Calculated properties

* CsCl-type VMn: SCAN atomic volume 11.6 Å³ per atom [experiment: volume 12.19 Å³/atom (diffraction)]
* Fe2AgSbTe4 (space group Aem2), +2.4% biaxial strain in the (001) plane, other dimensions held: hybrid DFT (HSE06) (remark: doubtful) calculated band gap 0.36 eV
* grattarolaite (Fe3PO7) (space group R3m): DFT (r2SCAN) (remark: not the ground state) atomic volume 11.7 Å³ per atom [experiment: volume 11.54 Å³/atom (diffraction)]
* Rh2Cr2C (space group R-3m): MACE-MPA-0 (machine-learned potential) atomic volume 11.6 Å³ per atom
* ordered Sr2Al2.5Ga0.5 (space group Amm2): DFT (PBEsol) atomic volume 29.0 Å³ per atom
* Pd2FeSe2 (space group Ibam), -2.4% uniaxial strain along [010]: DFT (PBEsol) calculated band gap 0.00 eV
* Mo2O2ICl7 (space group P1), at 0.5 GPa: M06-SX calculated E_g (direct) 1.493 eV
* HgCdSSe (space group Ima2), +1% biaxial strain in the (001) plane: DFT (r2SCAN) longest Hg–neighbour distance in the first coordination sphere 2.670 angstrom, lattice strain perpendicular to the (001) planes -1.516 %
* ordered ZnS0.5Se0.5 (space group Cm), +1% uniaxial strain along [100]: DFT (r2SCAN) atomic volume 21.2 Å³ per atom
* BiAg3Rb2NaSb (space group R3m): DFT (PBEsol) hole eff. mass (directional harmonic avg.) 1.036 m₀, C11 26.09 GPa, C12 11.00 GPa, C13 3.87 GPa, C33 17.81 GPa
* TiLi2Ag2S4 (space group Aem2): DFT (PBEsol) E_form -0.91 eV per atom
* RuMo3 (space group P21/m): DFT (r2SCAN) length of lattice vector a 5.433 angstrom, b-axis length 2.744 angstrom, lattice constant c 8.238 angstrom, density 10.52 g/cm³, mean NN distance 2.649 angstrom, β (conventional cell) 90.84 °
* M'-LuTaO4 (space group P2/c), +1.5% biaxial strain in the (010) plane, other dimensions held: hybrid DFT (HSE06) calculated E_g (direct) 6.012 eV, median of the energy distribution of optical transitions 10.43 eV
* CoVGe (space group Pnma), +2% biaxial strain in the (100) plane: PET-OMAD-S (machine-learned potential) atomic volume 12.6 Å³ per atom
* Zr3Hf3Y4O18 (space group Cm), at 5 GPa: MS2 atomic volume 13.6 Å³ per atom
* rhombohedral NbKO3 (space group R3m): MACE-MPA-0 (machine-learned potential) bulk elastic modulus 95 GPa [experiment: NbKO3 (perovskite, Amm2): bulk modulus 138 GPa]
* C10H6Te2 (space group P-1): rVV10 hole eff. mass (directional harmonic avg.) 1.516 m₀
* CuMg2 (space group Fm-3m): DFT (PBEsol) calculated band gap 0.00 eV [experiment: CuMg2 (Fddd): band gap 0 eV (metallic, no gap)]
* Mo5Ti3 (space group Pbam): OFR2 (remark: doubtful: it includes the strain energy of another functional's geometry) relative energy E_rel (reference: Cmmm structure) 40.10 meV per atom
* Zr4BaO9 (space group Pmmn), on the lattice of BaTi4O9: GW (G₀W₀@PBE) calculated band gap 4.35 eV
* In4MgLiSr6 (space group C2/m), -1% uniaxial strain along [100]: DFT (r2SCAN) length of lattice vector a 11.50 angstrom, b-axis length 8.132 angstrom, lattice constant c 9.224 angstrom, density 4.119 g/cm³, mean NN distance 3.492 angstrom, minimum distance from In to its nearest neighbors 3.459 angstrom
* NbRu2Al (space group P4/mmm), -0.5% biaxial strain in the (100) plane: MACE-MPA-0 (machine-learned potential) strain energy 1.095 meV per atom, average in-plane normal stress (+ tensile, − compressive) -2.349 GPa
* Os2FeZrB2 (space group Cmmm), spins up-up-down: hybrid DFT (HSE06) density of states within about 0.4 eV of the Fermi energy 0.302 states/eV per atom, degree of spin polarisation around E_F 1.38 %, maximum local spin moment 2.369 μ_B
* AlGaIn2P4 (space group R3m), -0.8% biaxial strain in the (0001) plane: LAK hole eff. mass (directional harmonic avg.) 0.315 m₀
* Mo3Co4Ni5 (space group P4/mmm), on the lattice of Fe3Co4Ni5: LAK density of states within about 0.4 eV of the Fermi energy 1.163 states/eV per atom
* W2Ir4CuNi (space group P4/nmm): MACE-MPA-0 (machine-learned potential) atomic volume 14.1 Å³ per atom
* wolframite-type WMgO4: PET-OMAD-S+D3(BJ) (machine-learned potential) atomic volume 10.8 Å³ per atom [experiment: volume 10.98 Å³/atom (diffraction)]
* In2Mg2O5 (space group P-3m1): DFT (LDA) (remark: doubtful: it includes the strain energy of another functional's geometry) E_form -2.29 eV per atom
* InSbS2 (space group C2/m): DFT (PBEsol) E_form -0.38 eV per atom
* Ni6FeGe (space group P4/mmm): MACE-MPA-0 (machine-learned potential) E_form -0.17 eV per atom
* C8H7ClO2Ru (space group P-1): HSE06+D3 calculated band gap 4.08 eV
* Ta2CN (space group P-3m1): DFT (r2SCAN) density of states within about 0.4 eV of the Fermi energy 0.323 states/eV per atom